Computed values

Within r2SCAN+rVV10, PtSbSe in P2_13 is found to have a mean atomic volume of 21.4 Å³ per atom.

ScIr2Ga in Fm-3m was studied in r2SCAN+rVV10, where its mean atomic volume equals 14.8 Å³ per atom.

Mg8Ti3NbCO7N4 in P3m1 was studied in r2SCAN, where its mean atomic volume equals 9.6 Å³ per atom.

Within r2SCAN, Sr2Sn2V4WMoO22 in P1 is found to have a mean atomic volume of 14.6 Å³ per atom.

Within r2SCAN, NiVO3 in R3c is found to have a mean atomic volume of 9.6 Å³ per atom.

Within r2SCAN, PrNiGe in Pnma is found to have a mean atomic volume of 19.4 Å³ per atom.

Ni3Ga2Ge in P6/mmm was studied in r2SCAN, where its mean atomic volume equals 13.9 Å³ per atom.

Within r2SCAN+rVV10, WZ aluminum arsenide is found to have a mean atomic volume of 22.7 Å³ per atom. When AlAs (F-43m) is measured, the volume is 22.67 Å³/atom (diffraction).

InH3 in R-3c was studied in r2SCAN, where its mean atomic volume equals 12.0 Å³ per atom.

Zr2CN in P6_3/mmc was studied in r2SCAN, where its mean atomic volume equals 12.8 Å³ per atom.

Within r2SCAN, Hf3Zr3Cu2Au in I4mm is found to have a mean atomic volume of 19.5 Å³ per atom.

Within PBEsol, Ta2Nb2Re3 in I4/mmm is found to have a mean atomic volume of 16.2 Å³ per atom.

MoTc6C in P3m1 was studied in r2SCAN, where its mean atomic volume equals 13.3 Å³ per atom.

Within r2SCAN, LiAlGe in P4/nmm is found to have a mean atomic volume of 18.2 Å³ per atom. In the lab, LiAlGe (F-43m) shows a volume of 17.81 Å³/atom (293 K, diffraction).

Within HSE06, Ruddlesden-Popper Ba2SnO4 in I4/mmm is found to have a mean atomic volume of 16.3 Å³ per atom. Measurements on it find a volume of 16.17 Å³/atom (diffraction).

Within r2SCAN, KAsP2O7 in C2/c is found to have a mean atomic volume of 14.6 Å³ per atom.

Within r2SCAN, Sm2Al3O6N in P-42_1m is found to have a mean atomic volume of 12.9 Å³ per atom.

Ti4V4Fe15Si9 in R3m was studied in r2SCAN, where its mean atomic volume equals 11.1 Å³ per atom.

MgPdO3 in R-3 was studied in r2SCAN+rVV10, where its mean atomic volume equals 10.4 Å³ per atom.

Within r2SCAN, ScNb5C6 in P4/mmm is found to have a mean atomic volume of 11.4 Å³ per atom.

Within r2SCAN, Cs2CdGeI6 in Fm-3m is found to have a mean atomic volume of 42.5 Å³ per atom.

Ti4FeSb2 in I4/mcm was studied in r2SCAN, where its mean atomic volume equals 18.6 Å³ per atom.

arsenic trisulfide in Pnma was studied in HSE06+D3, where its mean atomic volume equals 20.3 Å³ per atom. As measured, As2S3 (P21/c) has a volume of 23.14 Å³/atom (diffraction).

cubic SrTcO3 was studied in r2SCAN, where its mean atomic volume equals 12.4 Å³ per atom.